Computed values

Task: estimate the GGA-PBEsol result for TlPdF3 (Pm-3m).
Answer: V/N 15.4 Å³ per atom

Task: estimate the MACE-MPA-0 (machine-learned potential) result for GdPtSi (I41md).
Answer: V/N 20.7 Å³ per atom

Q: What does r²SCAN+rVV10 give for Ru2CoNiAl4 (P4mm)?
A: The V/N is 12.4 Å³ per atom.

Q: What does rev-vdW-DF2 give for Fe2AsI (R3m) (remark: doubtful: the run may have ended in a false, metastable or unconverged electronic or spin state)?
A: The V/N is 20.9 Å³ per atom.

Q: What does HISS give for MnGe4Te5 (I4) (remark: not the ground state)?
A: The V/N is 26.8 Å³ per atom.

Q: What does AM05 give for CsPH (P1)?
A: The V/N is 32.9 Å³ per atom.

Q: What does PET-MAD-S 1.6 (machine-learned potential) give for CoSe2 (C2/m)?
A: The V/N is 17.2 Å³ per atom.
In the lab, CoSe2 (Pa-3) shows a volume of 16.76 Å³/atom (diffraction).

Q: What does EAM (force field) give for Ni3Au (I4/mmm)?
A: The V/N is 12.4 Å³ per atom.

Task: estimate the PET-OMAD-S (machine-learned potential) result for In3Ga4AlN8 (Pm).
Answer: V/N 12.8 Å³ per atom

Q: What does rev-vdW-DF2 give for WMo2O8 (P-3m1) (+2% isotropic strain within the (001) plane)?
A: The V/N is 15.5 Å³ per atom.

Q: What does SCAN+rVV10 give for ScPt6Cd (P4/mmm)?
A: The V/N is 15.3 Å³ per atom.

Task: estimate the MACE-MPA-0+D3(BJ) (machine-learned potential) result for C20Cl14N4 (P-1) (at 3 gigapascals) (remark: doubtful: it relaxed to a cell whose proportions differ from the given one's by over 8%).
Answer: V/N 14.9 Å³ per atom

Q: What does SevenNet-l3i5 (machine-learned potential) give for SrMnIrAs2 (F222) (-1.6% uniaxial strain along [001])?
A: The V/N is 20.0 Å³ per atom.

Q: What does r²SCAN give for NaLiCrO4 (I-4)?
A: The V/N is 14.8 Å³ per atom.

Q: What does r²SCAN give for Y5Zr3N8 (R-3m)?
A: The V/N is 13.5 Å³ per atom.

Task: estimate the rVV10 result for CI2OS (P21/c).
Answer: V/N 28.2 Å³ per atom

Q: What does HSE give for UCo4Sn (F-43m)?
A: The V/N is 13.4 Å³ per atom.

Q: What does AM05 give for Heusler Co2MnGa?
A: The V/N is 11.1 Å³ per atom.

Q: What does GGA-PBEsol give for ε-Fe2N-type W2C?
A: The V/N is 12.4 Å³ per atom.

Task: estimate the SevenNet-l3i5 (machine-learned potential) result for In3GaAl2Sb6 (C222).
Answer: V/N 33.2 Å³ per atom

Q: What does PET-OMat-S (machine-learned potential) give for TiCo2NiAl2 (Amm2)?
A: The V/N is 12.3 Å³ per atom.

Q: What does SevenNet-0 (machine-learned potential) give for ErScP2O8 (I-4m2)?
A: The V/N is 11.4 Å³ per atom.

Q: What does GGA-PBEsol give for Pb7S5Se2 (R-3m)?
A: The V/N is 26.4 Å³ per atom.

Task: estimate the r²SCAN result for Ta4Al2CN (P-31m).
Answer: V/N 14.0 Å³ per atom

Task: estimate the GGA-PBEsol result for Zr2Nb3CrN6 (P3m1) (spins alternating (10-10) planes).
Answer: V/N 10.6 Å³ per atom

Task: estimate the GGA-PBEsol result for AuInGeSe2S2 (C2) (-0.8% uniaxial strain along [100]).
Answer: V/N 23.6 Å³ per atom

Q: What does GGA-PBEsol give for Hf5Os4Co (P4/mmm) (+1.5% isotropic strain within the (001) plane)?
A: The V/N is 16.8 Å³ per atom.

Task: estimate the GGA-PBEsol result for rock-salt NaF (Fm-3m) (+0.8% isotropic strain within the (001) plane).
Answer: V/N 12.5 Å³ per atom
Experimentally, unstrained NaF (Fm-3m) has a volume of 12.49 Å³/atom (341 K, diffraction).

Q: What does GGA-PBEsol give for GaAl2B2As5 (R3m)?
A: The V/N is 19.0 Å³ per atom.

Q: What does r²SCAN give for Ca4SbSe2Cl (I4/mmm)?
A: The V/N is 27.8 Å³ per atom.

Task: estimate the MACE-MPA-0 (machine-learned potential) result for RuPd5 (C2/m) (ε_[100] = -0.8%, uniaxial).
Answer: V/N 15.0 Å³ per atom

Q: What does PET-OMat-S (machine-learned potential) give for Ca6W2N6O (R-3) (at 3 gigapascals)?
A: The V/N is 16.2 Å³ per atom.